First-principles data

Formula; Symmetry; Case; Theory; Remark; Result; lab value
Pd2Cu2InSnBi2; #156; -; DFT (LDA); -; calculated band gap 0.00 eV; -
SnSeTe; P-3m1; on the lattice of WSeTe; PBE+rVV10L; -; DOS within ~0.2 eV of EF 0.633 states/eV per atom; -
Ni3Pb2 intermetallic; #166; -; PET-OMat-S (machine-learned potential); -; "G_Hill 36.14 GPa; Hill-averaged Young's modulus 96.06 GPa; C11 148.3 GPa; C12 81.56 GPa; C13 59.66 GPa; C33 146.4 GPa"; -
MnRhNiSn; F-43m; +1% biaxial strain in the (111) plane; revPBE; -; calculated band gap 0.00 eV; -
magnesium zinc oxide MgZnO2; #8; +2% biaxial strain in the (010) plane, other dimensions held; MACE-MPA-0 (machine-learned potential); -; "strain energy Es 8.027 meV/atom; half-trace of the in-plane stress tensor (compression negative) 4.985 GPa"; -
scandium aluminum nitride ScAlN2; #123; -; DFT (PBEsol); -; calculated minimum direct energy gap 0.576 eV; -
sodium selenide; #194; on the lattice of Na2S; SevenNet-0 (machine-learned potential); -; bulk modulus B0 43 GPa; -
rutile-type ruthenium oxide; -; -; GFN1-xTB (tight binding); -; mean atomic volume 10.5 Å3/atom; volume = 10.45 Å³/atom (diffraction)
delta1-molybdenum mononitride; -; +2.4% biaxial strain in the (0001) plane; DFT (LDA); -; frequency of the lowest Γ-point optical mode (negative values denote imaginary frequencies) 486.8 1/cm; -
carbon dioxide; #180; -; mBJ; doubtful; harmonic average of the effective mass of holes over crystal directions 2.401 m0; -
niobium titanium oxide NbTiO4; #31; -; DFT (r2SCAN); doubtful; DOS within ~0.4 eV of EF 0.408 states/eV per atom; -
Al2B2N3P; #187; -; r2SCAN+D3(BJ); -; heat of formation -0.48 eV atom⁻¹; -
NbW2Mo intermetallic; #99; -; DFT (PBEsol); -; "DOS within ~0.2 eV of EF 0.449 states/eV per atom; ⟨vF⟩ 7.423 10⁵ m/s; G_Hill 122.6 GPa; Hill-averaged Young's modulus 320.4 GPa; C11 476.3 GPa; C12 177.9 GPa"; -
Ga2Al2SbAs3; Cm; +1.5% biaxial strain in the (010) plane; DFT (PBE); -; "maximum distance from Ga to its first-shell neighbors 2.670 Å; lattice strain perpendicular to the (010) planes -0.754 %"; -
lanthanum scandate; #164; -; DFT (PBEsol); -; heat of formation -3.42 eV atom⁻¹; -
Be4Se3S; #215; -3% biaxial strain in the (111) plane; HSE06@PBE; -; calculated band gap 3.18 eV; -
SnSi3C2Ge2; P3m1; -; DFT (LDA); -; DOS within ~0.2 eV of EF 0.186 states/eV per atom; -
ScBN2; #156; -; DFT (PBE); -; mean atomic volume 10.3 Å3/atom; -
Mg5S4Te; #166; -; DFT (PBEsol); -; heat of formation -1.31 eV atom⁻¹; -
Sn3Se4S2; -; freestanding sheet, -2% uniaxial strain in its plane, at right angles to a shortest lattice vector; HSE06@PBE; -; ionization potential 6.61 eV; -
WMo3Se2Te6; #8; -; rev-vdW-DF2; -; calculated minimum direct energy gap 0.934 eV; -
TiGeO4; #65; -; GW (G₀W₀@PBE); -; calculated band gap 2.86 eV; -
In2MnFeO6; P-6m2; +1.12% shear strain between [0001] and [1-100]; DFT (LDA); doubtful; "DOS within ~0.2 eV of EF 0.099 states/eV per atom; spin polarization around the Fermi energy -37.84 %"; -
loellingite iron diarsenide; -; -; DFT (LDA); -; mean atomic volume 14.4 Å3/atom; volume = 15.23 Å³/atom (diffraction)